formula  symmetry  system  theory  remark  result  experiment
Br7 Cs6  P2/m, no. 10  -  HSE06  -  calculated band gap 3.21 eV  -
In2 O4 Sr1  Pnma, no. 62  V$_\text{O}$ (q = 0) center  r2SCAN  -  change of the net moment by a vacancy 0.00 μB  -
Ag2BiO4  I41/a  -  r2SCAN  the magnetic order is undecided  magnetic moment 0.06 μB/atom  -
Fe1 Mg2 O3  P$\bar{3}$m1, no. 164  -  HSE06  -  volume 9.6 Å³/atom  -
As13 Ho14 Si4  P$\bar{3}$m1, no. 164  compare: mixture  RPBE  4f levels left out  volume in RPBE 24.18 Å³ per atom; formation energy in RPBE -1.255 eV per atom  -
Co1 Ni4  I4/m, no. 87  -  r2SCAN  -  magnetic moment 0.95 μB/atom  -
Cd1 S1  Cmmm, no. 65  -  G0W0@r²SCAN (with r²SCAN's spin-orbit coupling added)  -  calculated least direct gap by G0W0 with spin-orbit coupling 1.64 eV; calculated excess of the least direct gap over the band gap by G0W0 with spin-orbit coupling 0.52 eV  -
Li1 Nb1 O6 Sr3  R$\bar{3}$c, no. 167  -  PBEsol  -  shear modulus 51 GPa; Young's modulus 132 GPa  -
Mn3N  Cmcm  -  r2SCAN  -  volume 12.0 Å³/atom  -
La1 Ni2 P1 Sb1  P4/nmm, no. 129  (100) facet, no spin  r2SCAN  -  surface energy 1.03 J/m2  -
Bi1 Pd3  Pmma, no. 51  -  r2SCAN  -  volume 17.3 Å³/atom  -
Ge1 O4 Zn2  I$\bar{4}$2d, no. 122  -  HSEsol  -  volume 11.8 Å³/atom  Ge1 O4 Zn2 (R-3): volume = 13.41 Å³/atom (diffraction)